DFT results

According to hybrid DFT (HSE06), YF$_3$ [No. 165] has a calculated smallest direct band-gap energy E$_g$,dir of 10.02 eV.
According to hybrid DFT (HSE06), BaCuScS$_3$ [No. 63] has a calculated smallest direct band-gap energy E$_g$,dir of 2.00 eV. When it is measured, the band gap is 2.06 eV (powder, diffuse reflection spectroscopy).
At the hybrid DFT (HSE06) level, Hf2ZrN4 [Cmcm] shows a calculated smallest direct band-gap energy E$_g$,dir of 1.00 eV and a calculated band-gap energy (incl. SOC) of 0.74 eV.
According to HSE06+D3, Cs$_2$CdTe$_2$ [No. 72] has a calculated smallest direct band-gap energy E$_g$,dir of 3.02 eV, a calculated band-gap energy (incl. SOC) of 2.75 eV, a volumetric mass density of 4.92 g/cm3 and an E$_{hull}$ (compound itself excluded from the hull) of -33 meV/atom.
According to hybrid DFT (HSE06), 10H-ZnS has a calculated smallest direct band-gap energy E$_g$,dir of 3.29 eV, a volumetric mass density of 4.05 g/cm3 and an E$_{hull}$ (compound itself excluded from the hull) of -604 meV/atom. When ZnS (sphalerite, F-43m) is measured, the band gap is 3.54 eV (298 K). When ZnS (α, P63mc) is measured, the density is 4.087 g/cm³.
According to hybrid DFT (HSE06), CaScGaO$_4$ [No. 160] has a calculated smallest direct band-gap energy E$_g$,dir of 4.71 eV and a calculated band-gap energy (incl. SOC) of 4.71 eV.
At the hybrid DFT (HSE06) level, In3AlO6 [R-3] shows a calculated smallest direct band-gap energy E$_g$,dir of 3.53 eV, a calculated band-gap energy (incl. SOC) of 3.38 eV, a volumetric mass density of 6.60 g/cm3 and an E$_{hull}$ (compound itself excluded from the hull) of 26 meV/atom.
According to HSEsol, α-CaAlF$_5$ has a calculated smallest direct band-gap energy E$_g$,dir of 9.63 eV, a volumetric mass density of 2.99 g/cm3 and an E$_{hull}$ (compound itself excluded from the hull) of -1 meV/atom.
At the hybrid DFT (HSE06) level, Sr$_2$PH [No. 166] shows a calculated smallest direct band-gap energy E$_g$,dir of 2.12 eV and a calculated band-gap energy (incl. SOC) of 2.00 eV.
At the hybrid DFT (HSE06) level, Ag$_2$CdGeTe$_2$S$_2$ [No. 5] shows a calculated smallest direct band-gap energy E$_g$,dir of 1.11 eV and a calculated band-gap energy (incl. SOC) of 1.01 eV.
According to r2SCAN+U, Ag$_2$Zn$_2$Mo$_3$O$_{12}$ [No. 1] has a calculated smallest direct band-gap energy E$_g$,dir of 2.58 eV and a calculated band-gap energy (incl. SOC) of 2.48 eV.
According to HSE06+D3, MgInGaTe4 [I-4] has a calculated smallest direct band-gap energy E$_g$,dir of 2.15 eV, a calculated band-gap energy (incl. SOC) of 1.71 eV, a volumetric mass density of 5.41 g/cm3 and an E$_{hull}$ (compound itself excluded from the hull) of 4 meV/atom.
At the hybrid DFT (HSE06) level, CuBeGaTe$_3$ [No. 8] shows a calculated smallest direct band-gap energy E$_g$,dir of 1.54 eV and a calculated band-gap energy (incl. SOC) of 0.99 eV.
At the r2SCAN+rVV10 level, chalcopyrite AgGaTe$_2$ (spin-paired calculation) shows a calculated smallest direct band-gap energy E$_g$,dir of 0.78 eV. When AgGaTe2 (chalcopyrite, I-42d) is measured, the band gap is 1.35 eV.
According to hybrid DFT (HSE06), Ga$_4$AsP$_3$ [No. 215] has a calculated smallest direct band-gap energy E$_g$,dir of 1.95 eV, a volumetric mass density of 4.42 g/cm3 and an E$_{hull}$ (compound itself excluded from the hull) of 8 meV/atom.
According to DFT (PBEsol), LaAuO$_3$ [No. 57] has a calculated smallest direct band-gap energy E$_g$,dir of 1.91 eV.
At the hybrid DFT (HSE06) level, Sr$_6$CdZr(BO$_3$)$_6$ [No. 148] shows a calculated smallest direct band-gap energy E$_g$,dir of 5.99 eV.
According to hybrid DFT (HSE06), Cd$_4$GeSe$_6$ [No. 9] has a calculated smallest direct band-gap energy E$_g$,dir of 1.66 eV and a calculated band-gap energy (incl. SOC) of 1.57 eV. In experiments on it, the band gap is 1.77 eV (single crystal, direct, photocurrent quantum yield spectra).
According to hybrid DFT (HSE06), alpha-SrSiO$_3$ has a calculated smallest direct band-gap energy E$_g$,dir of 6.53 eV.
According to r2SCAN+rVV10, InS [No. 139] has a calculated smallest direct band-gap energy E$_g$,dir of 1.44 eV. As measured, InS (orthorhombic, Pnnm) has a smallest direct gap of 2.58 eV (single crystal, 10 K, optical absorption).
At the hybrid DFT (HSE06) level, Cu$_2$HgGeTe$_2$Se$_2$ [No. 5] shows a calculated smallest direct band-gap energy E$_g$,dir of 0.42 eV and a calculated band-gap energy (incl. SOC) of 0.30 eV.
At the hybrid DFT (HSE06) level, Zn$_3$BeTe$_4$ [No. 215] shows a calculated smallest direct band-gap energy E$_g$,dir of 2.73 eV and a calculated band-gap energy (incl. SOC) of 2.42 eV.
At the hybrid DFT (HSE06) level, K$_2$NaCl$_3$ [No. 164] shows a calculated smallest direct band-gap energy E$_g$,dir of 6.43 eV.
At the hybrid DFT (HSE06) level, BaAg2F4 [I41/a] shows a calculated smallest direct band-gap energy E$_g$,dir of 3.40 eV and a calculated band-gap energy (incl. SOC) of 3.36 eV.